Simulation summary

PBEsol predicts that monoclinic Na₃LiH₄Se₄ [No. 3] has a ΔHf of -0.58 eV/atom.
r2SCAN gives KAlTe2 [C2/c] a ΔHf of -0.95 eV/atom.
SevenNet-l3i5 (machine-learned potential) predicts that NbCrS5 [P21/m] (remark: doubtful: it includes the strain energy of another functional's geometry) has a ΔHf of -0.69 eV/atom.
GAM predicts that orthorhombic Sc₄HfN₅ [No. 71] (remark: doubtful: it includes the strain energy of another functional's geometry) has a ΔHf of -1.28 eV/atom.
LDA predicts that orthorhombic Cd₂HgO₃ [No. 44] has a ΔHf of -0.83 eV/atom.
r2SCAN+SOC predicts that tetragonal Cs₂GeI₄ [No. 139] (remark: doubtful: it includes the strain energy of another functional's geometry) has a ΔHf of -1.30 eV/atom.
AM05 predicts that monoclinic K₂HfZrO₆ [No. 8] (remark: doubtful: it includes the strain energy of another functional's geometry) has a ΔHf of -2.50 eV/atom.
PBEsol gives orthorhombic Ti₃Al [No. 59] a ΔHf of -0.27 eV/atom. In experiments on Ti3Al (P63/mmc), the formation enthalpy is -100 kJ/mol.